First-principles data

Experimentally, undoped CdSe (zincblende, F-43m) has a band gap of 1.7 eV (300 K).
Q: What does HSE06@PBE give for v_Se^× in cubic CdSe (F-43m) (calculated in a cell of 32 atoms)?
A: The calculated widest gap near the Fermi level is 1.676 eV and the calculated gap between filled and empty levels is 1.676 eV.

Q: What does DFT (PBEsol) give for v_N^× (site 6 of 8) in monoclinic ordered Ge0.5Si2.5N4 (Pm) (calculated in a cell of 28 atoms) (remark: doubtful)?
A: The calculated widest gap near the Fermi level is 1.469 eV.

Q: What does HSE03 give for a sheet of Bi2InSbTe6?
A: The calculated widest gap near the Fermi level is 0.683 eV and the calculated gap between filled and empty levels is 0.683 eV.

As measured, undoped TlPbI3 (Cmcm) has a band gap of 2.3 eV.
Task: estimate the DFT (PBEsol) result for v_I^× (site 2 of 2) in orthorhombic TlPbI3 (Cmcm) (calculated in a cell of 30 atoms).
Answer: calculated widest gap near the Fermi level 1.279 eV and calculated gap between filled and empty levels 0.000 eV

Task: estimate the DFT (PBE) result for v_Ge^× (site 1 of 2) in tetragonal ordered Ge2.5Si0.5N4 (I-4) (calculated in a cell of 28 atoms).
Answer: calculated widest gap near the Fermi level 1.210 eV and calculated gap between filled and empty levels 0.000 eV

Task: estimate the DFT (PBEsol) result for a neutral N vacancy (site 2 of 8) in Ge3Si3N8 (Pm) (28-atom cell).
Answer: calculated widest gap near the Fermi level 1.037 eV and calculated gap between filled and empty levels 0.000 eV

Task: estimate the hybrid DFT (HSE06) result for I_Bi^× in rhombohedral AgBiAsI (R3m) (calculated in a cell of 28 atoms) (remark: doubtful).
Answer: calculated widest gap near the Fermi level 0.545 eV

Task: estimate the DFT (PBE) result for tetragonal HfZrSi2O8 (I-4).
Answer: calculated widest gap near the Fermi level 4.301 eV and calculated gap between filled and empty levels 4.301 eV

Q: What does DFT (PBEsol) give for trigonal Mg2ZnO3 (P3m1)?
A: The calculated widest gap near the Fermi level is 1.938 eV and the calculated gap between filled and empty levels is 1.938 eV.

Q: What does hybrid DFT (HSE06) give for K4IrO4 (I4/m) (remark: doubtful)?
A: The calculated widest gap near the Fermi level is 2.288 eV.

Q: What does DFT (PBEsol) give for N substituting for O (site 3 of 6) in TaNbO5 (Pmm2) (5% N)?
A: The calculated widest gap near the Fermi level is 0.395 eV and the calculated gap between filled and empty levels is 0.000 eV.

Task: estimate the DFT (PBEsol) result for trigonal TiSi2C3 (P3m1).
Answer: calculated widest gap near the Fermi level 1.161 eV and calculated gap between filled and empty levels 1.161 eV

Measurements on undoped La3CuGeSe7 (hexagonal, P63) find a band gap of 2.0 eV (approximate value).
Task: estimate the SCAN result for As_Se (site 1 of 3) in hexagonal La3CuGeSe7 (P63) (on 1 of 14 sublattice sites).
Answer: calculated widest gap near the Fermi level 1.360 eV and calculated gap between filled and empty levels 0.000 eV

Q: What does DFT (PBE) give for HfZrS3Se (Pm)?
A: The calculated widest gap near the Fermi level is 0.596 eV and the calculated gap between filled and empty levels is 0.596 eV.

Q: What does HSEsol give for Sn_Sc (site 2 of 2) in rhombohedral Sc2InAlO6 (R3) (on 1 of 8 sublattice sites)?
A: The calculated widest gap near the Fermi level is 3.365 eV, the calculated gap between filled and empty levels is 0.759 eV, the net spin moment of the cell is 1 μB and the largest spin moment on one atom is 0.158 μB.

Task: estimate the DFT (PBE) result for ScGaAl2N4 (P3m1).
Answer: calculated widest gap near the Fermi level 3.062 eV and calculated gap between filled and empty levels 3.062 eV

Task: estimate the DFT (PBEsol) result for Br_O (site 2 of 3) in orthorhombic PbGa2O4 (Ama2) (4.17% Br-doped).
Answer: calculated widest gap near the Fermi level 3.277 eV and calculated gap between filled and empty levels 0.000 eV

Task: estimate the hybrid DFT (HSE06) result for Sb_S in orthorhombic MgBe4SSe4 (Imm2) (on 1 of 5 sublattice sites).
Answer: calculated widest gap near the Fermi level 1.748 eV, calculated gap between filled and empty levels 1.363 eV, net spin moment of the cell 1 μB and largest spin moment on one atom 0.324 μB

When undoped BAs (zincblende, F-43m) is measured, the band gap is 1.82 eV.
Q: What does DFT (r2SCAN) give for S substituting for As in cubic BAs (F-43m) (1 in 16)?
A: The calculated widest gap near the Fermi level is 1.448 eV and the calculated gap between filled and empty levels is 0.000 eV.

Experiment gives SnSSe (alloy, P-3m1) a band gap of 1.59 eV (nanostructure, diffuse reflectance).
Q: What does HSE06@PBE give for Te substituting for S (site 2 of 3) in SnSSe (P3m1) (1 in 12)?
A: The calculated widest gap near the Fermi level is 1.102 eV and the calculated gap between filled and empty levels is 1.102 eV.

Q: What does B3LYP give for tetragonal HfSi4C5 (I-4)?
A: The calculated widest gap near the Fermi level is 3.222 eV and the calculated gap between filled and empty levels is 3.222 eV.

Q: What does HSEsol give for S substituting for P in Sr3BPO3 (P63/mmc) (12.5% S)?
A: The calculated widest gap near the Fermi level is 2.319 eV, the calculated gap between filled and empty levels is 0.000 eV, the net spin moment of the cell is 1 μB and the largest spin moment on one atom is 0.011 μB.

Experiment gives WSeS (P3m1) an optical gap of 1.84 eV (film, 1 layer, photoluminescence band centre).
Q: What does r2SCAN+rVV10 give for v_S^× (site 2 of 2) in trigonal WSeS (P-3m1) (calculated in a cell of 36 atoms)?
A: The calculated widest gap near the Fermi level is 0.377 eV and the calculated gap between filled and empty levels is 0.377 eV.

Q: What does HSE06@PBE give for a neutral O interstitial in WO2 (P63/mmc) (24-atom cell)?
A: The calculated widest gap near the Fermi level is 1.775 eV and the calculated gap between filled and empty levels is 1.775 eV.